Computed values

Q: What does r²SCAN give for YSb (yttrium antimonide) [F-43m]?
A: The bulk modulus B0 is 40 GPa.
Experiment gives YSb (Fm-3m) a bulk modulus of 58 GPa.

Task: estimate the PET-OMAD-S (machine-learned potential) result for W4Mo [R-3m] (remark: without LO-TO splitting).
Answer: highest-frequency Γ mode without LO–TO splitting 231 1/cm

Q: What does GGA-PBE give for L10 PdMn [P4/mmm] (remark: not the ground state)?
A: The ρ is 8.832 g/cm^3, the average nearest-neighbor distance ⟨dNN⟩ is 2.712 Å, the cell parameter a is 2.983 Å, the c-axis lattice parameter is 3.408 Å and the average distance from the Pd site to its 12 nearest neighbors is 2.802 Å.
As measured, it has a = 2.877, c = 3.585 Å (diffraction).

Q: What does GGA-PBE give for Ga4P2AsSb [R3m] (remark: without LO-TO splitting)?
A: The highest-frequency Γ mode without LO–TO splitting is 343 1/cm.